Computed values

HfCo2 (space group Fd-3m), at 3 GPa by DFT (LDA) => mean atomic volume 12.4 Å^3/atom [experimental value: HfCo2 (Fd-3m) at ambient pressure: volume = 13.68 Å³/atom (diffraction)]
Mo3O8W (space group P2/m) by DFT (PBEsol) => mean atomic volume 10.9 Å^3/atom
Al5Cu5Ru2 (space group R3) by PET-OMat-S (machine-learned potential) => mean atomic volume 13.5 Å^3/atom
4H-Cu (space group P63/mmc) by DFT (PBEsol) => mean atomic volume 11.3 Å^3/atom [experimental value: Cu (Fm-3m): volume = 11.60 Å³/atom (diffraction)]
NaGaTe2 (space group P4/mmm) by DFT (PBEsol) => mean atomic volume 25.8 Å^3/atom
YReOs2Si2 (space group Cmmm), at 6 GPa by DFT (PBE) => mean atomic volume 16.1 Å^3/atom
Cs3GaP2 (space group C2/c) by PET-OMat-S (machine-learned potential) => mean atomic volume 47.2 Å^3/atom [experimental value: Cs3GaP2 (P21/c): volume = 37.64 Å³/atom (diffraction)]
GaMo4Se8 (space group F-43m), biaxially strained by -0.8% in the (001) plane by PET-OMat-S (machine-learned potential) => mean atomic volume 20.7 Å^3/atom [experimental value: unstrained GaMo4Se8 (F-43m): volume = 20.26 Å³/atom (diffraction)]
Ba2Ag2CTe (space group P-6m2) by PET-OMAD-S (machine-learned potential) => mean atomic volume 26.5 Å^3/atom
Al2O6SrZr (space group I-42m), P = 10 GPa by MACE-MPA-0 (machine-learned potential) => mean atomic volume 10.0 Å^3/atom
AgCoCu2 (space group Pmm2) by DFT (PBEsol) => mean atomic volume 12.6 Å^3/atom
AlCu (space group Pmmn) by EAM (force field) (remark: doubtful: it relaxed to a cell whose proportions differ from the given one's by over 8%) => mean atomic volume 14.5 Å^3/atom [experimental value: AlCu (C2/m): volume = 14.03 Å³/atom (diffraction)]
Nb4S5Se3 (space group P3m1), biaxially strained by +2% in the (0001) plane by PBE+D3(BJ) => mean atomic volume 20.3 Å^3/atom
rhombohedral BaO3Ti (space group R3m), [0001] axis strained uniaxially by +0.8% by DFT (PBEsol) => mean atomic volume 12.9 Å^3/atom [experimental value: unstrained BaO3Ti (R3m): volume = 12.85 Å³/atom (diffraction)]
FeSTe (space group Pmn21) by DFT (PBEsol) => mean atomic volume 16.6 Å^3/atom
Ge4NiRu (space group R-3m) by MACE-MPA-0 (machine-learned potential) => mean atomic volume 16.6 Å^3/atom
HfMoTi (space group Pnma), P = 10 GPa by MACE-MPA-0 (machine-learned potential) => mean atomic volume 16.8 Å^3/atom
α-Sn (space group Fd-3m) by LAK => mean atomic volume 38.0 Å^3/atom [experimental value: volume = 34.19 Å³/atom (diffraction)]
TaTi3Si4 (space group Pmmm), +1% biaxial strain in the (100) plane by PET-OMat-S (machine-learned potential) => mean atomic volume 15.2 Å^3/atom
zinc blende GeSi (space group F-43m), biaxially strained by -1.5% in the (001) plane by PET-OMAD-S (machine-learned potential) => mean atomic volume 20.8 Å^3/atom
delafossite AlCuO2 (space group R-3m), biaxially strained by -1.2% in the (0001) plane by PET-OMAD-S (machine-learned potential) => mean atomic volume 9.7 Å^3/atom [experimental value: unstrained AlCuO2 (R-3m): volume = 10.04 Å³/atom (diffraction)]
CuNbO3 (space group R-3c), [1-100] axis strained uniaxially by -1.2% by PET-OMat-S (machine-learned potential) => mean atomic volume 11.4 Å^3/atom [experimental value: unstrained CuNbO3 (C2/m): volume = 13.54 Å³/atom (diffraction)]
TiO2-II (space group Pbcn) by DFT (PBEsol) => mean atomic volume 10.2 Å^3/atom [experimental value: TiO2 (P42/mnm): volume = 10.38 Å³/atom (diffraction)]
V2InO4 (space group Fd-3m) by DFT (LDA) (remark: not the ground state) => mean atomic volume 11.2 Å^3/atom